[r²SCAN] In2AlGa3P6 (P1, No. 1) (remark: doubtful): electron effective mass = 0.14 electron masses
[HISS+SOC] rock-salt GaTe, -3% uniaxial strain along [111]: volume = 24.9 Å³ per atom; vs lab value: unstrained GaTe (C2/m): volume = 29.94 Å³/atom (diffraction)